According to GGA-PBE, ordered Sn$_{0.5}$Si$_{0.5}$C (#186) (ε_[0001] = -1%, uniaxial) (remark: without LO-TO splitting) has a highest zone-center phonon of 870 cm⁻¹.

At the CHGNet 0.3.0 (machine-learned potential) level, GaAl7N8 (Cm) (at 5 GPa) shows a volume of 10.5 Å³ per atom.

According to GGA-PBE, a 2D slab of MoO$_2$Br$_2$ has an ionization energy of 6.96 eV.

At the r²SCAN level, ordered V$_3$Al$_{0.5}$In$_{0.5}$ (#200) shows a magnetic moment of 0.47 μB per atom.

According to GGA-PBEsol, alpha-Ta has a lattice constant a of 3.284 Å. Experiment gives it a = 3.303 Å (body-centered cubic, 293 K).

At the GGA-PBEsol level, InBi (#71) shows a density of 9.277 g/cm³, a mean distance to the nearest neighbour of 3.103 Å, a lattice constant a of 3.267 Å, a lattice constant b of 5.716 Å, a lattice constant c of 6.206 Å and a mean distance from the Bi site to its 8 nearest neighbours of 3.239 Å.

At the MACE-MPA-0 (machine-learned potential) level, WCoSi (#151) shows a volume of 12.6 Å³ per atom.

According to MACE-MPA-0 (machine-learned potential), Al$_2$Ga$_2$PAs$_3$ (#160) has a volume of 22.8 Å³ per atom.

At the r²SCAN level, SrAl$_2$SnO$_6$ (#121) shows an electron effective mass of 0.37 electron masses.

At the GGA-PBEsol level, NbRu$_2$Mo (#99) (remark: without LO-TO splitting) shows a highest zone-center phonon of 214 cm⁻¹.

At the GGA-PBEsol level, TaNbO$_5$ (#6) (biaxial ε$_∥$ = -0.75%, (001) plane) (remark: doubtful) shows a hole mass (harmonic mean over directions) of 2.104 m_e.

At the GGA-PBE level, Ta2O5 (Cmmm) shows a volume of 14.1 Å³ per atom. Experiment gives Ta2O5 (Pmmm) a volume of 12.73 Å³/atom (diffraction).